Task: estimate the DFT (PBEsol) result for rhombohedral AlGaZnO4 [R3m] (remark: without LO-TO splitting).
Answer: highest zone-center phonon frequency 725 cm⁻¹

Task: estimate the DFT (PBEsol) result for cubic ordered Mg0.75Cd0.25O [Pm-3m] (at 4.5 GPa) (remark: without LO-TO splitting).
Answer: highest zone-center phonon frequency 594 cm⁻¹

Q: What does CHGNet 0.3.0 (machine-learned potential) give for trigonal Cd3SSe2 [P-3m1] (remark: without LO-TO splitting)?
A: The highest zone-center phonon frequency is 122 cm⁻¹.

Task: estimate the PET-OMAD-S (machine-learned potential) result for orthorhombic InB2N3 [Cmc21] (-1.5% biaxial strain in the (100) plane) (remark: without LO-TO splitting).
Answer: highest zone-center phonon frequency 1064 cm⁻¹

Task: estimate the PET-OMat-S (machine-learned potential) result for cubic tetramanganese nitride (Mn4N) [P-43m] (remark: without LO-TO splitting).
Answer: highest zone-center phonon frequency 590 cm⁻¹

Q: What does DFT (PBEsol) give for NaPO3 [R-3c] (remark: doubtful; without LO-TO splitting)?
A: The highest zone-center phonon frequency is 865 cm⁻¹.

Task: estimate the DFT (PBEsol) result for Al8As7Sb [Pmm2] (remark: without LO-TO splitting).
Answer: highest zone-center phonon frequency 378 cm⁻¹

Task: estimate the DFT-LDA result for a 2D slab of lead selenide (PbSe) (-2% biaxial strain in its plane) (remark: without LO-TO splitting).
Answer: highest zone-center phonon frequency 167 cm⁻¹

Task: estimate the DFT (PBEsol) result for beta-quartz silica (at 4 GPa) (remark: without LO-TO splitting).
Answer: highest zone-center phonon frequency 1212 cm⁻¹
Experimentally, SiO2 (rutile (stishovite), P42/mnm) at ambient pressure has a highest zone-centre phonon of 967 cm⁻¹ (Raman scattering).

Q: What does DFT (PBE) give for trigonal NbCrCN [P3m1] (remark: without LO-TO splitting)?
A: The highest zone-center phonon frequency is 702 cm⁻¹.

Q: What does TPSS give for a 2D slab of molybdenum diselenide (MoSe2) (remark: without LO-TO splitting)?
A: The highest zone-center phonon frequency is 351 cm⁻¹.

Q: What does PET-MAD-S 1.6 (machine-learned potential) give for alpha-molybdenum disilicide [I4/mmm] (-1.2% uniaxial strain along [001]) (remark: without LO-TO splitting)?
A: The highest zone-center phonon frequency is 442 cm⁻¹.
Experimentally, unstrained MoSi2 (I4/mmm) has a highest zone-centre phonon of 440 cm⁻¹ (Raman scattering).

Task: estimate the DFT (PBEsol) result for trigonal ordered Ge0.5Si0.5C [P3m1] (remark: without LO-TO splitting).
Answer: highest zone-center phonon frequency 853 cm⁻¹

Task: estimate the SevenNet-0 (machine-learned potential) result for hexagonal WPtGe [P-62m] (remark: without LO-TO splitting).
Answer: highest zone-center phonon frequency 247 cm⁻¹

Q: What does DFT (PBEsol) give for WC-type tantalum nitride (+0.5% biaxial strain in the (0001) plane) (remark: without LO-TO splitting)?
A: The highest zone-center phonon frequency is 547 cm⁻¹.

Task: estimate the MACE-MPA-0 (machine-learned potential) result for hexagonal Na2MoSe4 [P-62m] (remark: doubtful: it relaxed to a cell whose proportions differ from the given one's by over 8%; without LO-TO splitting).
Answer: highest zone-center phonon frequency 250 cm⁻¹

Q: What does SevenNet-0 (machine-learned potential) give for a 2D slab of iron(II) sulfide (FeS) (remark: without LO-TO splitting)?
A: The highest zone-center phonon frequency is 395 cm⁻¹.

Task: estimate the DFT-LDA result for rhombohedral MoAsBr [R3m] (at 0.5 GPa) (remark: without LO-TO splitting).
Answer: highest zone-center phonon frequency 312 cm⁻¹

Task: estimate the DFT (PBE) result for AuGaTe2 [R3m] (remark: without LO-TO splitting).
Answer: highest zone-center phonon frequency 195 cm⁻¹

Task: estimate the DFT (PBEsol) result for trigonal ordered Hg0.5Cd0.5Se0.5Te0.5 [P3m1] (on the lattice of HgZnSeTe) (remark: without LO-TO splitting).
Answer: highest zone-center phonon frequency 195 cm⁻¹

Q: What does PET-OMAD-S+D3(BJ) (machine-learned potential) give for rhombohedral ordered Sn0.2Si0.8C [R3m] (remark: without LO-TO splitting)?
A: The highest zone-center phonon frequency is 915 cm⁻¹.

Q: What does PET-OMAD-S (machine-learned potential) give for 4H-silver (remark: without LO-TO splitting)?
A: The highest zone-center phonon frequency is 176 cm⁻¹.

Task: estimate the PET-OMAD-S (machine-learned potential) result for HfTiC2 [Cm] (remark: without LO-TO splitting).
Answer: highest zone-center phonon frequency 700 cm⁻¹

Task: estimate the DFT (PBE) result for SnPbSe2 [R-3m] (remark: without LO-TO splitting).
Answer: highest zone-center phonon frequency 136 cm⁻¹